Computed values

With PET-OMat-S+D3(BJ) (machine-learned potential), we obtain for stannite Cu$_2$CdGeSe$_4$ a directionally averaged lattice thermal conductivity κ$_L$ at 300 K of 2.598 W/m-K, a κ$_L$ perpendicular to c at 300 K of 2.772 W/m-K, a c-axis phonon thermal conductivity κ$_{ph}$ at T = 300 K of 2.249 W/m-K and a κ$_l$,avg (300 K, no isotope scattering) of 2.619 W/m-K. With PET-OMat-S (machine-learned potential), we obtain for cubic CdSe (space group F-43m, #216) a directionally averaged lattice thermal conductivity κ$_L$ at 300 K of 10.33 W/m-K and a κ$_l$,avg (300 K, no isotope scattering) of 10.64 W/m-K. As measured, CdSe (P63mc) has a thermal conductivity of 4.53 W/(m K) (295 K). Calculations on ordered Ga$_{0.75}$Al$_{0.25}$As (space group P-4m2, #115) with PET-OMat-S (machine-learned potential) yield a directionally averaged lattice thermal conductivity κ$_L$ at 300 K of 26.26 W/m-K, a κ$_L$ perpendicular to c at 300 K of 28.55 W/m-K, a c-axis phonon thermal conductivity κ$_{ph}$ at T = 300 K of 21.68 W/m-K and a κ$_l$,avg (300 K, no isotope scattering) of 26.65 W/m-K. Calculations on Li$_3$N (space group Pm-3m, #221) (uniaxial strain ∥ [001]: +3%) with PET-MAD-S 1.6+D3(BJ) (machine-learned potential) yield a directionally averaged lattice thermal conductivity κ$_L$ at 300 K of 23.71 W/m-K, a κ$_L$ perpendicular to c at 300 K of 23.97 W/m-K, a c-axis phonon thermal conductivity κ$_{ph}$ at T = 300 K of 23.19 W/m-K and a κ$_l$,avg (300 K, no isotope scattering) of 25.15 W/m-K.